Computed values

Ir3Cu2 in R-3m, no. 166 was studied in PBEsol, where its formation energy equals 0.09 eV/atom. Within SOGGA, Pd3Ni13 in P-6m2 is found to have a magnetic moment of 0.57 μB/atom. Within rMS-RPBEl, V4FeIr5 in P4/mmm is found to have a density of states within about 0.2 eV of the Fermi level of 1.076 states/eV per atom, a spin polarisation near the Fermi level of 0.34 % and a largest spin moment on one atom of 2.804 μB. In6WO12 in R-3, no. 148 (+3.6% uniaxial strain along [0001]) was studied in PET-OMAD-S (machine-learned potential), where its energy relative to the unstrained cell equals 8.649 meV/atom and its uniaxial stress, positive in tension equals 5.987 GPa. CBr2Se4 in Pna21, no. 33 (+1.5% uniaxial strain along [010], other dimensions held) was studied in HSE06+D3, where its calculated band gap equals 2.49 eV. HgIn4P4Te in R3m was studied in TPSS (remark: doubtful: it includes the strain energy of another functional's geometry), where its formation energy equals -0.15 eV/atom. Within HSE06, HfPdAg in I4mm, no. 107 (+1% uniaxial strain along [110], other dimensions held) is found to have a calculated band gap of 0.00 eV. Within r²SCAN, SnGe5Se5Te in P2/m (at 1 GPa) is found to have a reflectance at 589 nm of 74.23 %, a refractive index at 589 nm of 4.439, an extinction coefficient at 589 nm of 6.271, a refractive index at 193 nm of 0.955 and an extinction coefficient at 193 nm of 1.341. Y2Ga3 in Cmcm, no. 63 was studied in HSE06, where its density of states within about 0.2 eV of the Fermi level equals 0.387 states/eV per atom. Within r2SCAN+SOC, Ti6PdIn in Pm-3, no. 200 (at 1.5 GPa) is found to have a density of states within about 0.2 eV of the Fermi level of 1.139 states/eV per atom. Y2FeO4 in I4/mmm, no. 139 (at 2 GPa) was studied in MACE-MPA-0 (machine-learned potential), where its volume equals 12.5 Å³/atom. Within HSE06, CaMgTi4O10 in Amm2 is found to have a formation energy of -3.12 eV/atom. V4C2SnGe in P-6m2 was studied in r²SCAN, where its elastic constant C44 equals 115.5 GPa, its Poisson's ratio (Hill average) equals 0.275, its longitudinal speed of sound in a polycrystal equals 6.517 km/s, its transverse speed of sound in a polycrystal equals 3.628 km/s and its elastic Debye temperature equals 517.5 K. Within SOGGA, TaSi6C3Ge4 in R3m, no. 160 is found to have a density of states within about 0.4 eV of the Fermi level of 0.239 states/eV per atom. Nb2Co8NiTi in P3m1, no. 156 was studied in PBEsol, where its density of states within about 0.4 eV of the Fermi level equals 1.364 states/eV per atom, its spin polarisation near the Fermi level equals -5.24 % and its largest spin moment on one atom equals 0.546 μB. Within HSE06, BaPbRuGe2 in I4mm, no. 107 is found to have a formation energy of -0.31 eV/atom. Nb3Ir in Pm-3n, no. 223 (+1% uniaxial strain along [111]) was studied in r²SCAN, where its density of states within about 0.2 eV of the Fermi level equals 0.600 states/eV per atom, its energy relative to the unstrained cell equals 1.093 meV/atom and its uniaxial stress, positive in tension equals 2.264 GPa. Within PBEsol, CScMo in P3m1, no. 156 is found to have a formation energy of -0.27 eV/atom. Within PBEsol, Co6BSiGe in P-6, no. 174 (spins ferromagnetic) is found to have a formation energy of -0.30 eV/atom. Ta2Nb4FeIr in Pm was studied in PBEsol, where its density equals 12.50 g/cm³, its mean distance to the nearest neighbour equals 2.591 Å, its lattice constant a equals 5.081 Å, its lattice constant b equals 5.049 Å, its lattice constant c equals 5.082 Å and its β of the conventional cell equals 90.01 °. Within SOGGA11, Sr2Fe3O5 in Cmmm, no. 65 (spins ferromagnetic) is found to have a calculated band gap of 0.00 eV. AgAlSe2 (silver aluminium selenide) in Amm2, no. 38 was studied in HSEsol, where its calculated band gap equals 0.00 eV. As measured, AgAlSe2 (I-42d) has a band gap of 2.5 eV. Mg3PbH2 in Cmcm, no. 63 was studied in HSE06, where its formation energy equals -0.14 eV/atom. Mn2Ni4PtPd in Pmmm (+0.75% biaxial strain in the (001) plane) was studied in HISS, where its magnetic moment equals 1.63 μB/atom. Within WC, CaAuLi3 in I4mm, no. 107 is found to have a density of states within about 0.2 eV of the Fermi level of 0.519 states/eV per atom. Within vdW-DF-cx, Ag2CdZn3Ga2S8 in P1, no. 1 (+3% uniaxial strain along [010]) is found to have a calculated band gap of 1.56 eV. Within SCAN, CaMnO2 in P4/mmm, no. 123 (remark: not the ground state; doubtful: it includes the strain energy of another functional's geometry) is found to have a formation energy of -2.57 eV/atom. cubic potassium hexabromoiridate(IV) was studied in HSE12s, where its density of states within about 0.2 eV of the Fermi level equals 0.910 states/eV per atom. Within PBE0, Zn4P6N12S in I-43m, no. 217 is found to have a calculated smallest direct gap of 6.718 eV. InGa4N2As3 in R3m, no. 160 was studied in HSE06, where its calculated band gap equals 0.00 eV. Within MEAM (force field), CoFe7 in Fm-3m, no. 225 is found to have a lowest optical phonon at the zone centre (negative if imaginary) of 113.2 cm⁻¹. Within MS1, YScGe2O7 in C2, no. 5 is found to have a hole mass (harmonic mean over directions) of 1.880 m_e.